* ZrHfS4 (P2/m), atomically thin sheet, 3L: r2SCAN+D3(BJ)-ATM ionization potential 6.73 eV
* BaNCSCl(010) surface (P2_1/m), 9.1 Å thick film: PBE ionization potential 5.71 eV
* Na2HCl, (11-20) film, about 7 Å thick ({110} on the underlying cubic axes), with F for the outermost Cl: PBEsol ionization potential 3.97 eV
* 2H-WTe2 (P6_3/mmc), atomically thin sheet, 3L: HSE06@PBE ionization potential 4.74 eV
* GaSe (C2/m), atomically thin sheet, 2L: r²SCAN ionization potential 5.34 eV [experimental value: GaSe (P-6m2): ionisation energy 5.4 eV (ultraviolet photoemission in ultrahigh vacuum)]
* GeCSi6 (Cm), (010) surface, 3.7 Å film: PBEsol ionization potential 4.93 eV
* BiSbSe2Te (R-3m), atomically thin sheet, 2L: PBE+D3(BJ) ionization potential 5.20 eV
* zinc blende SiGe(110) surface (F-43m), H-terminated 7.9 Å slab: r²SCAN ionization potential 4.70 eV
* diamond cubic Si (Fd-3m), (111) surface, 6.3 Å film, hydrogen-capped: PBE ionization potential 4.97 eV
* IrSbS(100) surface (Pmn2_1), 3.8 Å thick film: LDA ionization potential 4.94 eV
* Bi2Se2Te, sheet: optB86b-vdW ionization potential 6.11 eV
* ZrHfO4(001) surface (P-42_1m), 6.4 Å thick film: HSE06@PBE ionization potential 7.54 eV
* zinc-blende ZnS (F-43m), (110) surface, 7.6 Å film: HSE06@PBE ionization potential 6.89 eV [experimental value: ionisation energy 7.5 eV ((110) face, photoemission)]
* Al2Ga3P5(010) surface (Cm), 7.7 Å thick film: PBE ionization potential 5.53 eV
* cubic SrCl2(111) surface, 8.0 Å thick film: HSE06@PBE ionization potential 8.23 eV
* TaLi2SbO6(11-20) surface (R-3), 5.2 Å thick film: PBE ionization potential 6.62 eV
* AlIn2PAs2(11-20) surface (P3m1), 6.3 Å thick film: revPBE ionization potential 5.08 eV
* BN (P-6m2), atomically thin sheet, 3L: rev-vdW-DF2 ionization potential 5.95 eV
* Ga2SeS, atomically thin sheet: PBE (remark: doubtful) ionization potential 5.90 eV
* Bi2Sb2Se3Te3 (Cm), atomically thin sheet, 2L: PBE+D3(BJ) (remark: doubtful) ionization potential 5.37 eV
* CrBr2 (C2/m), atomically thin sheet, 2L: LDA (remark: not the ground state) ionization potential 4.94 eV
* Al6P4SbAs (Cm), (010) surface, 17.9 Å film: PBEsol ionization potential 5.08 eV
* Cd5S3Se2(100) surface (I-4m2), 8.4 Å thick film: PBEsol ionization potential 5.80 eV
* Ta2O5 (Cmmm), (110) surface, 3.7 Å film: PBE ionization potential 6.80 eV